Relaxed structures from a DFT study of interstitial P in HfZrO4 (Cmmm)

They can include metastable forms and reference structures, such as a clean host or a free molecule. Learned potentials proposed many of the starting structures, and made any amorphous part.

A periodic cell (Hf12O48PZr12, charge -1), relaxed in DD-RSH-CAM with forces of up to 0.23 eV/Å left:
73
Lattice="6.855 -6.8707 0 -6.855 -6.8707 0 0 0 -9.7154" pbc="T T T"
O -1.295 -10.359 -9.655
O 4.759 -6.867 -9.657
Hf 6.827 -6.878 -9.709
O -2.149 -6.829 -9.695
O -1.26 -3.549 -9.663
O 0.067 -12.423 -8.097
Zr 0.102 -10.32 -8.097
O -3.409 -8.991 -8.097
O 3.436 -9.029 -8.097
O -0.017 -8.224 -8.098
Zr -3.461 -6.899 -8.097
Zr 3.384 -6.919 -8.096
O 0.034 -5.575 -8.097
O -3.452 -4.816 -8.097
O 3.377 -4.788 -8.097
Zr 0.072 -3.483 -8.097
O 0.013 -1.349 -8.097
O -1.295 -10.357 -6.538
Hf -3.393 -10.33 -6.478
O -4.789 -6.9 -6.466
Hf -0.041 -6.899 -6.48
O 2.071 -6.937 -6.457
O 4.759 -6.867 -6.535
Hf 6.826 -6.878 -6.485
O -2.149 -6.831 -6.499
Hf -3.368 -3.506 -6.472
O -1.26 -3.549 -6.531
O 1.363 -10.273 -6.428
O 1.369 -3.448 -6.448
O 3.826 -9.069 -5
O -0.323 -8.224 -4.956
O -0.006 -12.414 -4.86
Zr -0.07 -10.274 -4.888
Zr -3.475 -6.895 -4.867
Zr 3.452 -6.927 -4.872
O -0.031 -5.551 -4.883
O 3.545 -4.765 -4.915
Zr 0.007 -3.42 -4.878
O -0.008 -1.336 -4.865
O -3.42 -9.007 -4.845
O -3.449 -4.778 -4.81
Hf -0.014 -13.719 -3.239
O -1.319 -10.365 -3.24
O 1.357 -10.153 -3.238
P 1.873 -8.05 -3.236
O -4.79 -6.907 -3.239
O -2.182 -6.864 -3.24
O 4.781 -6.917 -3.239
Hf -0.183 -6.748 -3.241
O 2.221 -6.277 -3.24
O -1.27 -3.518 -3.24
O 1.341 -3.455 -3.239
Hf 3.415 -3.538 -3.239
Hf -3.319 -3.338 -3.24
O -3.447 -4.779 -1.668
O -0.007 -12.414 -1.618
Zr -0.072 -10.273 -1.59
O -3.419 -9.008 -1.633
Zr -3.472 -6.895 -1.611
Zr 3.454 -6.927 -1.605
O -0.031 -5.551 -1.597
O 3.546 -4.765 -1.564
Zr 0.006 -3.42 -1.601
O -0.009 -1.337 -1.613
O 3.826 -9.069 -1.479
O -0.328 -8.226 -1.52
O 1.362 -10.273 -0.05
Hf -3.393 -10.33 0
O -4.788 -6.9 -0.013
Hf -0.039 -6.899 -0.002
O 2.072 -6.936 -0.02
Hf -3.368 -3.506 -0.006
O 1.369 -3.449 -0.031

A periodic cell (Hf12O48PZr12, charge -2, net moment 1 μB), relaxed in DD-RSH-CAM:
73
Lattice="6.855 -6.8707 0 -6.855 -6.8707 0 0 0 -9.7154" pbc="T T T"
O -1.291 -10.38 -9.663
O 2.057 -6.93 -9.698
Hf 6.81 -6.874 -9.711
O -2.152 -6.818 -9.69
O -1.259 -3.538 -9.66
O 4.776 -6.877 -9.646
O 0.072 -12.416 -8.097
Zr 0.093 -10.312 -8.097
O -3.406 -9.002 -8.097
O 3.446 -9.043 -8.097
O -0.047 -8.227 -8.097
Zr -3.456 -6.916 -8.097
Zr 3.388 -6.924 -8.096
O 0.011 -5.564 -8.097
O -3.447 -4.816 -8.097
O 3.388 -4.788 -8.096
Zr 0.074 -3.475 -8.097
O 0.03 -1.351 -8.097
O -1.291 -10.379 -6.531
O -4.787 -6.901 -6.47
Hf -0.014 -6.893 -6.479
O 2.056 -6.933 -6.493
O 4.776 -6.878 -6.546
Hf 6.809 -6.874 -6.482
O -2.153 -6.82 -6.504
Hf -3.365 -3.511 -6.477
O -1.259 -3.539 -6.534
Hf 3.464 -3.479 -6.471
O 1.368 -10.263 -6.436
O 1.371 -3.454 -6.449
O 3.846 -9.077 -4.994
O -0.345 -8.225 -4.979
O 0.027 -12.401 -4.876
Zr -0.049 -10.266 -4.882
O -3.418 -9.004 -4.855
Zr -3.473 -6.894 -4.876
O -0.054 -5.537 -4.888
O 3.517 -4.758 -4.896
Zr 0.005 -3.416 -4.876
O 0.004 -1.334 -4.86
Zr 3.452 -6.974 -4.809
O -3.443 -4.776 -4.816
Hf 0.006 -13.699 -3.24
O -1.316 -10.353 -3.24
O 1.352 -10.252 -3.239
Hf 3.512 -10.198 -3.239
P 1.829 -8.054 -3.239
O -4.77 -6.897 -3.239
O -2.191 -6.88 -3.24
O 4.861 -6.784 -3.238
Hf -0.193 -6.746 -3.24
O 2.109 -6.312 -3.241
O -1.277 -3.51 -3.239
Hf 3.419 -3.534 -3.239
O 1.334 -3.446 -3.239
Zr 3.451 -6.973 -1.668
O -3.441 -4.776 -1.662
O 0.025 -12.401 -1.603
Zr -0.049 -10.266 -1.597
O -3.417 -9.004 -1.623
Zr -3.471 -6.895 -1.602
O -0.055 -5.538 -1.591
O 3.516 -4.758 -1.583
Zr 0.006 -3.416 -1.603
O 0.004 -1.333 -1.618
O 3.844 -9.077 -1.485
O -0.35 -8.225 -1.499
O 1.368 -10.261 -0.044
O -4.787 -6.901 -0.009
Hf -0.013 -6.894 0
Hf -3.365 -3.511 -0.001
O 1.371 -3.454 -0.03
Hf 3.464 -3.479 -0.008

A periodic cell (Hf12O48PZr12, charge -3), relaxed in DD-RSH-CAM with forces of up to 0.17 eV/Å left:
73
Lattice="6.855 -6.8707 0 -6.855 -6.8707 0 0 0 -9.7154" pbc="T T T"
O 1.234 -10.354 -9.655
O 2.121 -6.903 -9.656
O -4.71 -6.802 -9.656
O 1.255 -3.385 -9.657
O -0.06 -12.387 -8.098
Zr -0.148 -10.319 -8.098
O 3.411 -8.988 -8.098
O -3.446 -8.943 -8.098
O -0.032 -8.214 -8.097
Zr 3.474 -6.868 -8.099
Zr -3.332 -6.837 -8.098
O -0.082 -5.53 -8.098
O -3.413 -4.77 -8.098
O 3.46 -4.756 -8.098
Zr -0.096 -3.418 -8.097
O -0.033 -1.298 -8.097
O 1.234 -10.356 -6.541
Hf 3.339 -10.313 -6.473
Hf 0.046 -6.884 -6.475
O 2.121 -6.902 -6.54
Hf -6.818 -6.844 -6.473
O -4.71 -6.8 -6.541
O 1.255 -3.385 -6.54
Hf 3.333 -3.401 -6.476
O -1.391 -10.265 -6.431
O -2.085 -6.895 -6.432
O 4.783 -6.93 -6.427
O -1.406 -3.353 -6.426
O 3.003 -9.038 -4.974
O 0.14 -5.483 -5.034
O 3.228 -4.802 -5.038
O 0.385 -1.252 -4.978
O -0.019 -12.364 -4.877
Zr 0.017 -10.173 -4.858
Zr -3.487 -6.986 -4.861
O -3.456 -4.796 -4.878
O -3.443 -9.042 -4.825
O -0.031 -8.116 -4.824
Zr 3.422 -6.945 -4.816
Zr -0.043 -3.337 -4.817
Hf -0.007 -13.604 -3.239
O 1.302 -10.371 -3.24
O -1.332 -10.263 -3.24
P 5.114 -8.565 -3.248
O -2.142 -6.895 -3.24
O -4.773 -6.791 -3.239
O 2.022 -6.813 -3.24
Hf -0.121 -6.444 -3.24
O 4.481 -5.923 -3.239
O -1.128 -4.345 -3.238
Hf 3.502 -3.85 -3.24
Hf -3.444 -3.553 -3.241
O 1.349 -3.478 -3.239
O -3.443 -9.042 -1.656
O -0.033 -8.116 -1.656
Zr 3.421 -6.945 -1.665
Zr -0.044 -3.337 -1.663
O -0.019 -12.363 -1.602
Zr 0.016 -10.173 -1.622
Zr -3.484 -6.985 -1.62
O -3.456 -4.795 -1.602
O 3.006 -9.036 -1.506
O 0.377 -1.251 -1.504
O 0.142 -5.484 -1.446
O 3.228 -4.802 -1.441
O 4.783 -6.931 -0.054
O -1.406 -3.354 -0.055
O -1.392 -10.264 -0.049
Hf 3.34 -10.313 -0.008
O -2.084 -6.894 -0.048
Hf 0.047 -6.884 -0.004
Hf -6.817 -6.844 -0.005
Hf 3.333 -3.401 -0.005

A periodic cell (Hf12O48PZr12, charge -4, net moment 1 μB), relaxed in DD-RSH-CAM with forces of up to 0.11 eV/Å left:
73
Lattice="6.855 -6.8707 0 -6.855 -6.8707 0 0 0 -9.7154" pbc="T T T"
O 1.236 -10.349 -9.653
O 2.11 -6.914 -9.66
O -4.712 -6.809 -9.654
O 1.268 -3.372 -9.66
O -0.057 -12.373 -8.098
Zr -0.146 -10.302 -8.098
O -3.433 -8.951 -8.098
O 3.395 -8.998 -8.098
O -0.043 -8.205 -8.098
Zr -3.332 -6.855 -8.098
Zr 3.455 -6.877 -8.098
O -0.07 -5.524 -8.098
O -3.419 -4.784 -8.098
O 3.449 -4.762 -8.098
Zr -0.076 -3.408 -8.098
O -0.017 -1.287 -8.098
Hf 0.025 -13.703 -6.475
O 1.236 -10.348 -6.542
Hf 3.353 -10.326 -6.477
Hf 0.055 -6.873 -6.469
O 2.111 -6.914 -6.535
O 4.788 -6.939 -6.451
O -4.712 -6.808 -6.543
O 1.268 -3.372 -6.536
Hf 3.323 -3.413 -6.47
O -1.409 -3.346 -6.45
O -1.388 -10.26 -6.431
O -2.088 -6.898 -6.432
O 3.014 -9.054 -4.981
O 0.11 -5.469 -5.037
O 3.266 -4.817 -5.039
O 0.371 -1.233 -4.982
O -0.014 -12.349 -4.88
Zr 0.019 -10.167 -4.857
Zr -3.494 -6.99 -4.858
O -3.462 -4.81 -4.882
O -3.446 -9.047 -4.823
O -0.029 -8.11 -4.823
Zr 3.454 -6.98 -4.776
Zr -0.075 -3.304 -4.773
Hf -0.038 -13.603 -3.239
O 1.305 -10.36 -3.24
O -1.327 -10.254 -3.24
P 5.114 -8.57 -3.241
O -2.148 -6.904 -3.24
O -4.78 -6.798 -3.24
O 2.002 -6.752 -3.241
Hf -0.119 -6.42 -3.24
O 4.544 -5.927 -3.24
O -1.178 -4.353 -3.24
Hf 3.499 -3.869 -3.24
Hf -3.428 -3.553 -3.241
O 1.378 -3.542 -3.24
O -3.446 -9.047 -1.658
O -0.03 -8.11 -1.657
Zr 3.453 -6.979 -1.704
Zr -0.077 -3.302 -1.708
O -0.014 -12.348 -1.599
Zr 0.019 -10.167 -1.623
Zr -3.491 -6.99 -1.622
O -3.462 -4.809 -1.599
O 3.011 -9.053 -1.499
O 0.366 -1.232 -1.499
O 0.11 -5.469 -1.444
O 3.266 -4.818 -1.441
Hf 0.026 -13.702 -0.003
O -1.387 -10.259 -0.049
Hf 3.354 -10.325 -0.005
O -2.088 -6.898 -0.049
Hf 0.055 -6.872 -0.011
O 4.787 -6.939 -0.031
Hf 3.323 -3.412 -0.011
O -1.409 -3.346 -0.029

A periodic cell (Hf12O48PZr12, charge -5), relaxed in DD-RSH-CAM:
73
Lattice="6.855 -6.8707 0 -6.855 -6.8707 0 0 0 -9.7154" pbc="T T T"
O -1.296 -10.253 -9.657
O 4.739 -6.932 -9.658
O -2.154 -6.824 -9.649
O -1.257 -3.487 -9.65
O 0.051 -12.401 -8.097
Zr 0.048 -10.277 -8.097
O -3.452 -8.972 -8.098
O 3.457 -9.024 -8.097
O -0.012 -8.16 -8.098
Zr -3.536 -6.882 -8.098
Zr 3.397 -6.906 -8.097
O 0.041 -5.505 -8.098
O -3.453 -4.808 -8.096
O 3.395 -4.782 -8.096
Zr 0.125 -3.431 -8.097
O 0.041 -1.341 -8.097
Hf -3.334 -10.308 -6.464
O -1.294 -10.251 -6.536
O 1.394 -10.229 -6.478
O 2.051 -6.955 -6.475
O 4.74 -6.932 -6.536
Hf 6.779 -6.875 -6.464
O -2.154 -6.828 -6.543
Hf -0.025 -6.833 -6.474
Hf -3.388 -3.479 -6.471
O -1.256 -3.487 -6.544
O -4.78 -6.916 -6.433
O 1.369 -3.397 -6.433
O -0.102 -12.343 -5.038
O 3.83 -9.075 -4.994
O -0.379 -8.106 -4.992
O 3.55 -4.841 -5.04
Zr -3.372 -7.005 -4.857
O -0.012 -5.477 -4.883
O -3.398 -4.837 -4.883
Zr -0.041 -3.308 -4.856
O -3.423 -9.067 -4.822
O 0.013 -1.246 -4.822
Zr 0.087 -10.153 -4.735
Zr 3.363 -7.027 -4.738
Hf 0.106 -13.287 -3.239
O 1.204 -11.236 -3.237
O -1.406 -10.46 -3.24
P 1.722 -8.589 -3.233
O -4.713 -6.922 -3.238
O -2.09 -6.824 -3.241
Hf 0.053 -6.763 -3.24
O 4.851 -6.725 -3.239
O 2.244 -5.946 -3.242
Hf 3.34 -3.897 -3.24
Hf -3.467 -3.551 -3.24
O -1.321 -3.489 -3.239
O 1.303 -3.391 -3.239
Zr 0.08 -10.157 -1.74
O -3.422 -9.067 -1.655
Zr 3.36 -7.029 -1.742
O 0.011 -1.247 -1.655
Zr -3.365 -7.006 -1.621
O -0.014 -5.477 -1.597
O -3.397 -4.837 -1.597
Zr -0.041 -3.309 -1.622
O 3.825 -9.078 -1.486
O -0.391 -8.108 -1.485
O -0.105 -12.343 -1.439
O 3.547 -4.841 -1.44
Hf -3.335 -10.309 -0.015
O 1.393 -10.229 -0.005
O 2.051 -6.954 -0.001
O -4.779 -6.917 -0.046
Hf 6.779 -6.876 -0.014
Hf -0.021 -6.834 -0.009
Hf -3.387 -3.481 -0.006
O 1.369 -3.398 -0.046

A periodic cell (Hf12O48PZr12, charge +2, net moment 1 μB), relaxed in DD-RSH-CAM with forces of up to 0.11 eV/Å left:
73
Lattice="6.855 -6.8707 0 -6.855 -6.8707 0 0 0 -9.7154" pbc="T T T"
O -1.446 -3.699 -9.603
O -4.821 -7.162 -9.484
P -4.01 -7.383 -8.153
O -0.026 -12.444 -8.119
Zr -0.052 -10.36 -8.121
O -3.684 -8.932 -8.137
O 3.414 -8.856 -8.122
O 0.008 -8.242 -8.129
Zr 3.461 -6.786 -8.116
Zr -2.105 -5.675 -8.131
O -0.008 -5.628 -8.138
O 3.38 -4.69 -8.121
O -3.694 -4.528 -8.119
Zr 0.083 -3.366 -8.123
O -0.176 -1.376 -8.123
O -4.843 -7.168 -6.843
O -1.443 -3.695 -6.642
O -1.4 -10.307 -6.514
O 1.246 -10.226 -6.48
Hf 3.297 -10.119 -6.468
O 2.167 -6.863 -6.491
Hf 6.786 -6.898 -6.481
O 4.756 -6.821 -6.492
O 1.27 -3.449 -6.472
Hf 0.142 -7.041 -6.435
O -1.887 -6.694 -6.438
Hf 3.383 -3.47 -6.432
O 0.022 -12.464 -4.893
Zr -0.074 -10.37 -4.86
O -3.463 -8.952 -4.905
Zr -3.437 -6.826 -4.903
O 0.105 -5.591 -4.881
O -3.547 -4.715 -4.944
O 3.378 -4.726 -4.86
Zr -0.092 -3.541 -4.881
O -0.089 -1.399 -4.91
O 3.445 -8.935 -4.822
O 0.014 -8.259 -4.834
Zr 3.461 -6.832 -4.84
O 1.263 -10.356 -3.262
Hf 3.345 -10.36 -3.265
O -1.404 -10.332 -3.264
Hf -3.513 -10.215 -3.265
Hf 0.023 -6.875 -3.268
O 2.129 -6.873 -3.266
O 4.782 -6.811 -3.262
O -1.403 -3.564 -3.265
O 1.236 -3.417 -3.263
Hf 0.047 -0.103 -3.266
O -2.061 -6.821 -3.211
O -4.793 -6.907 -3.131
Zr -0.074 -10.376 -1.666
O 3.443 -8.939 -1.701
O 0.026 -8.263 -1.697
Zr -3.343 -6.827 -1.705
Zr 3.457 -6.835 -1.691
O 3.374 -4.73 -1.673
O 0.02 -12.471 -1.621
O -3.432 -8.949 -1.616
O 0.115 -5.59 -1.648
O -3.535 -4.732 -1.578
Zr -0.092 -3.537 -1.648
O -0.108 -1.396 -1.611
Hf 3.295 -10.117 -0.053
Hf 0.157 -7.041 -0.102
O -1.909 -6.709 -0.143
Hf 3.386 -3.478 -0.098
O 1.271 -3.446 -0.06
O -1.397 -10.316 -0.013
O 1.247 -10.232 -0.047
O 2.167 -6.872 -0.036
Hf 6.762 -6.899 -0.035
O 4.746 -6.813 -0.035

A periodic cell (Hf12O48PZr12, charge -5, net moment 2 μB), relaxed in DD-RSH-CAM:
73
Lattice="6.855 -6.8707 0 -6.855 -6.8707 0 0 0 -9.7154" pbc="T T T"
O 1.404 -10.229 -9.693
O 2.041 -6.953 -9.692
O -1.305 -10.256 -9.634
O 4.75 -6.926 -9.634
O -2.154 -6.825 -9.644
O -1.256 -3.487 -9.645
O 0.058 -12.413 -8.098
Zr 0.051 -10.293 -8.103
O -3.447 -8.963 -8.103
O 3.457 -9.013 -8.091
O -0.012 -8.171 -8.092
Zr -3.536 -6.867 -8.098
Zr 3.393 -6.891 -8.103
O 0.029 -5.515 -8.093
O -3.439 -4.798 -8.092
O 3.387 -4.771 -8.098
Zr 0.126 -3.447 -8.098
O 0.037 -1.35 -8.103
Hf -3.344 -10.288 -6.473
O -1.293 -10.25 -6.529
Hf -0.028 -6.852 -6.47
O 4.739 -6.933 -6.53
Hf 6.788 -6.897 -6.473
O -2.152 -6.83 -6.543
Hf -3.383 -3.46 -6.469
O -1.258 -3.484 -6.544
O 1.392 -10.231 -6.448
O 2.053 -6.953 -6.447
O -4.776 -6.911 -6.431
O 1.366 -3.402 -6.431
O -0.118 -12.36 -5.056
O 3.563 -4.825 -5.057
O 3.816 -9.07 -4.97
O -0.367 -8.113 -4.969
Zr -3.36 -6.997 -4.854
O -0.012 -5.485 -4.886
O -3.399 -4.828 -4.885
Zr -0.053 -3.316 -4.854
Zr 0.045 -10.197 -4.754
O -3.434 -9.056 -4.822
Zr 3.4 -6.987 -4.754
O 0.024 -1.257 -4.822
Hf 0.114 -13.302 -3.251
O 1.188 -11.264 -3.28
O -1.428 -10.456 -3.285
O 4.873 -6.729 -3.281
O 2.258 -5.919 -3.281
Hf 3.33 -3.883 -3.252
P 1.722 -8.591 -3.19
O -4.703 -6.928 -3.238
O -2.074 -6.807 -3.239
Hf 0.077 -6.738 -3.224
Hf -3.489 -3.575 -3.222
O -1.337 -3.506 -3.238
O 1.293 -3.386 -3.239
Zr 0.061 -10.181 -1.737
O -3.421 -9.062 -1.664
Zr 3.384 -7.003 -1.737
O 0.011 -1.25 -1.664
Zr -3.355 -7.003 -1.619
O 0 -5.474 -1.582
O -3.41 -4.84 -1.581
Zr -0.054 -3.311 -1.619
O 3.833 -9.077 -1.5
O -0.393 -8.108 -1.5
O -0.097 -12.353 -1.449
O 3.542 -4.83 -1.45
Hf -3.343 -10.3 -0.019
O -4.774 -6.915 -0.047
Hf -0.019 -6.851 -0.003
Hf 6.788 -6.884 -0.019
Hf -3.39 -3.463 -0.001
O 1.364 -3.399 -0.047

A periodic cell (Hf12O48PZr12, charge +2, atomic moments summing to 0.7 μB), relaxed in r2SCAN with forces of up to 0.17 eV/Å left:
73
Lattice="6.855 -6.8707 0 -6.855 -6.8707 0 0 0 -9.7154" pbc="T T T"
Hf 0.153 -13.56 -9.666
O 1.268 -10.391 -9.697
O 4.922 -6.981 -9.674
Hf -3.55 -3.63 -9.7
O 1.287 -3.451 -9.691
Hf 3.388 -3.451 -9.683
O 1.969 -6.717 -9.409
O 3.364 -9.039 -8.173
Zr 3.46 -6.922 -8.152
O -0.003 -12.355 -8.065
Zr -0.104 -10.224 -8.102
O -3.477 -9.029 -8.132
O -0.052 -8.144 -8.102
Zr -3.339 -6.923 -8.09
O -0.178 -5.464 -8.116
O -3.395 -4.808 -8.055
O 3.487 -4.78 -8.118
Zr -0.125 -3.347 -8.122
O 0.079 -1.268 -8.141
O -1.419 -10.254 -6.486
O 1.28 -10.254 -6.513
Hf 3.343 -10.255 -6.501
Hf -6.815 -6.871 -6.507
O -4.736 -6.883 -6.523
O -2.049 -6.949 -6.474
O 4.815 -6.933 -6.478
Hf 0.045 -6.771 -6.513
O 2.109 -6.85 -6.471
Hf 3.342 -3.51 -6.511
O 1.248 -3.445 -6.512
O -1.423 -3.281 -6.488
O 0.023 -12.352 -4.943
Zr -0.069 -10.229 -4.906
O -3.493 -9.014 -4.904
O 0.053 -8.13 -4.866
Zr -3.416 -6.913 -4.926
Zr 3.509 -6.921 -4.93
O -0.122 -5.47 -4.869
O -3.403 -4.803 -4.944
O 3.462 -4.779 -4.886
Zr -0.097 -3.335 -4.886
O 0.112 -1.265 -4.869
O 3.321 -9.016 -4.811
O 4.935 -6.994 -3.366
Hf 0.153 -13.556 -3.334
O 1.276 -10.416 -3.296
O -4.707 -6.858 -3.262
O -2.086 -6.942 -3.278
Hf -0.084 -6.83 -3.295
O 2.067 -6.549 -3.336
Hf -3.541 -3.638 -3.292
O 1.293 -3.42 -3.31
Hf 3.398 -3.41 -3.343
O -1.4 -10.281 -3.243
O -1.46 -3.152 -3.123
P 2.655 -6.381 -1.817
O 0.052 -8.146 -1.659
O 3.137 -4.842 -1.696
O 0.011 -12.369 -1.643
Zr -0.02 -10.242 -1.646
O 3.122 -9.222 -1.647
O -3.491 -9.075 -1.644
Zr 4.703 -8.053 -1.648
Zr -3.375 -6.977 -1.627
O -0.129 -5.491 -1.65
O -3.412 -4.885 -1.639
Zr 0.105 -3.471 -1.646
O -0.026 -1.232 -1.647
O -1.462 -3.149 -0.178
O -1.409 -10.304 -0.068
O -4.704 -6.861 -0.008
O -2.074 -6.945 -0.026
Hf 0.006 -6.834 -0.01

A periodic cell (Hf12O48PZr12, atomic moments summing to 0.6 μB), relaxed in r2SCAN:
73
Lattice="6.855 -6.8707 0 -6.855 -6.8707 0 0 0 -9.7154" pbc="T T T"
Hf 0.002 -13.618 -9.657
O 1.346 -10.404 -9.674
Hf -3.435 -10.273 -9.696
O -1.34 -10.311 -9.708
O -2.08 -6.855 -9.692
Hf -0.008 -6.878 -9.68
O -4.773 -6.849 -9.71
O 2.078 -6.847 -9.689
Hf -3.417 -3.53 -9.663
O 4.792 -6.584 -9.604
O -1.323 -3.807 -9.539
Zr 0.009 -10.309 -8.079
O -3.421 -8.96 -8.096
O 3.485 -8.976 -8.148
O -0.006 -8.216 -8.107
Zr -3.428 -6.867 -8.075
Zr 3.436 -6.837 -8.087
O 3.368 -4.718 -8.07
Zr 0.052 -3.464 -8.086
O -0.038 -1.33 -8.149
O 0.059 -12.425 -8.01
O 0.095 -5.592 -8.044
O -3.493 -4.758 -8.022
Hf -3.419 -10.286 -6.467
O -1.347 -10.318 -6.469
O 1.359 -10.213 -6.466
Hf 3.454 -10.231 -6.47
O -4.774 -6.957 -6.467
O -2.073 -6.868 -6.467
Hf 0.027 -6.903 -6.466
O 2.097 -6.923 -6.467
O 4.784 -6.87 -6.469
O -1.326 -3.423 -6.466
O 1.371 -3.4 -6.465
Hf 0.001 -0.093 -6.466
O 0.058 -12.426 -4.922
Zr 0.002 -10.311 -4.856
Zr -3.428 -6.869 -4.859
Zr 3.437 -6.84 -4.85
O 0.085 -5.59 -4.885
O -3.493 -4.76 -4.916
O 3.368 -4.718 -4.865
O -3.42 -8.961 -4.837
O 3.483 -8.977 -4.788
O -0.005 -8.218 -4.827
Zr 0.05 -3.464 -4.842
O -0.04 -1.329 -4.784
O -1.33 -3.784 -3.386
Hf -0.001 -13.621 -3.275
O 1.341 -10.406 -3.263
Hf -0.008 -6.881 -3.252
O 4.788 -6.581 -3.331
Hf -3.429 -3.534 -3.279
Hf -3.437 -10.276 -3.237
O -1.342 -10.312 -3.225
O -2.081 -6.855 -3.241
O -4.775 -6.849 -3.224
O 2.076 -6.846 -3.249
O 1.329 -3.412 -3.173
O 0.035 -12.4 -1.609
Zr 0.028 -10.281 -1.608
O -3.403 -8.957 -1.609
O 3.026 -9.039 -1.615
P 4.849 -8.654 -1.601
O 0.012 -8.199 -1.608
Zr -3.427 -6.881 -1.609
Zr 3.338 -6.719 -1.613
O 0.03 -5.6 -1.61
O -3.383 -4.774 -1.611
O 3.417 -4.686 -1.608
Zr -0.11 -3.562 -1.604
O -0.1 -1.298 -1.607
O 1.331 -3.41 -0.042

A periodic cell (Hf12O48PZr12, atomic moments summing to 0.6 μB), relaxed in r2SCAN:
73
Lattice="6.855 -6.8707 0 -6.855 -6.8707 0 0 0 -9.7154" pbc="T T T"
Hf -3.435 -10.296 -9.702
O -1.349 -10.329 -9.706
O -2.085 -6.771 -9.692
Hf 0.001 -6.773 -9.677
Hf -3.426 -3.557 -9.678
O 1.347 -3.451 -9.712
O 1.364 -10.593 -9.625
O 2.099 -6.518 -9.565
O 3.388 -8.977 -8.17
O 0.055 -8.2 -8.166
O -0.058 -12.459 -8.089
Zr 0.011 -10.338 -8.105
O -3.433 -8.959 -8.128
Zr -3.424 -6.866 -8.098
Zr 3.477 -6.842 -8.111
O 3.514 -4.715 -8.068
Zr 0 -3.437 -8.094
O 0.007 -1.345 -8.117
O -0.066 -5.547 -8.04
O -3.369 -4.752 -8.032
Hf -3.4 -10.273 -6.488
O -1.33 -10.254 -6.488
O 1.357 -10.307 -6.487
Hf 3.429 -10.213 -6.487
O -2.069 -6.964 -6.487
O -4.775 -6.86 -6.486
Hf 0.026 -6.945 -6.485
O 2.101 -6.882 -6.487
O 4.798 -6.906 -6.489
O 1.355 -3.437 -6.486
O -1.346 -3.349 -6.487
Hf 0.009 -0.021 -6.487
O -0.061 -12.459 -4.884
Zr 0.008 -10.339 -4.868
Zr -3.42 -6.868 -4.874
Zr 3.479 -6.842 -4.867
O -0.066 -5.547 -4.933
O -3.368 -4.752 -4.944
O 3.52 -4.715 -4.91
Zr 0 -3.439 -4.878
O 0.006 -1.346 -4.857
O -3.433 -8.96 -4.847
O 3.389 -8.976 -4.805
O 0.058 -8.2 -4.807
O 1.362 -10.596 -3.352
O 2.102 -6.502 -3.413
O -1.351 -10.331 -3.267
O -2.083 -6.773 -3.281
Hf 0.007 -6.775 -3.293
Hf -3.427 -3.558 -3.297
O 1.347 -3.451 -3.261
Hf 3.419 -3.428 -3.275
Hf -0.009 -0.033 -3.258
O -4.768 -6.865 -3.245
O 4.756 -6.897 -3.195
O -1.346 -3.458 -3.243
O -0.011 -12.491 -1.63
Zr -0.089 -10.458 -1.629
O -3.415 -8.978 -1.631
O 3.328 -9.008 -1.63
P 1.422 -8.522 -1.635
O -0.401 -8.138 -1.626
Zr -3.399 -6.896 -1.63
Zr 3.317 -6.743 -1.631
O 0.044 -5.532 -1.628
O -3.391 -4.777 -1.63
O 3.458 -4.706 -1.628
Zr 0.001 -3.425 -1.628
O 0.024 -1.349 -1.629
O 4.757 -6.892 -0.064
O -4.769 -6.865 -0.013
O -1.346 -3.457 -0.014
Hf -0.008 -0.03 -0.001

A periodic cell (Hf12O48PZr12, charge -2, atomic moments summing to 0.7 μB), relaxed in r2SCAN with forces of up to 0.21 eV/Å left:
73
Lattice="6.855 -6.8707 0 -6.855 -6.8707 0 0 0 -9.7154" pbc="T T T"
O 1.26 -10.43 -9.651
Hf -6.81 -6.87 -9.71
O 2.082 -6.867 -9.658
O -4.705 -6.789 -9.673
O 1.296 -3.51 -9.656
O -0.038 -12.426 -8.096
Zr -0.106 -10.327 -8.097
O -3.454 -9.011 -8.097
O 3.389 -9.042 -8.097
O -0.017 -8.207 -8.097
Zr -3.36 -6.916 -8.097
Zr 3.479 -6.926 -8.099
O -0.082 -5.543 -8.097
O -3.376 -4.808 -8.095
O 3.478 -4.788 -8.097
Zr -0.118 -3.43 -8.096
O 0.059 -1.342 -8.096
O 1.262 -10.43 -6.546
O 4.828 -6.952 -6.48
Hf -6.811 -6.87 -6.481
O -2.043 -6.908 -6.454
Hf 0.052 -6.861 -6.477
O 2.083 -6.866 -6.537
O -4.706 -6.788 -6.523
Hf -3.505 -3.512 -6.476
O 1.296 -3.509 -6.538
Hf 3.376 -3.483 -6.469
O -1.398 -10.312 -6.437
O -1.399 -3.363 -6.42
O 2.976 -9.073 -5.002
O 0.398 -1.329 -4.993
O 0.05 -12.413 -4.879
Zr -0.002 -10.288 -4.875
O -3.456 -9.014 -4.853
O 0.011 -8.19 -4.857
Zr -3.399 -6.891 -4.871
O -0.007 -5.523 -4.878
O 3.342 -4.774 -4.894
Zr 0.043 -3.376 -4.877
Zr 3.436 -6.98 -4.823
O -3.427 -4.771 -4.817
O 1.278 -10.386 -3.236
O -1.363 -10.315 -3.241
Hf 3.319 -10.202 -3.237
P 5.034 -8.199 -3.242
O -4.695 -6.856 -3.237
O -2.067 -6.89 -3.241
Hf -6.705 -6.798 -3.24
Hf 0.011 -6.816 -3.24
O 2.018 -6.781 -3.241
O 4.796 -6.338 -3.24
O -1.389 -3.468 -3.239
O 1.328 -3.476 -3.237
Hf 3.425 -3.535 -3.239
Zr 3.436 -6.98 -1.658
O -3.425 -4.771 -1.661
O 0.046 -12.414 -1.599
Zr -0.014 -10.289 -1.604
O -3.454 -9.014 -1.626
O 0.007 -8.19 -1.623
Zr -3.394 -6.891 -1.608
O -0.011 -5.524 -1.601
O 3.344 -4.774 -1.584
Zr 0.036 -3.377 -1.6
O 2.979 -9.072 -1.472
O 0.39 -1.328 -1.486
O -1.401 -3.366 -0.055
Hf 3.346 -10.385 -0.002
O -1.401 -10.313 -0.038
O 4.83 -6.955 -0.001
O -2.042 -6.907 -0.023
Hf 0.053 -6.862 -0.004
Hf 3.373 -3.483 -0.01
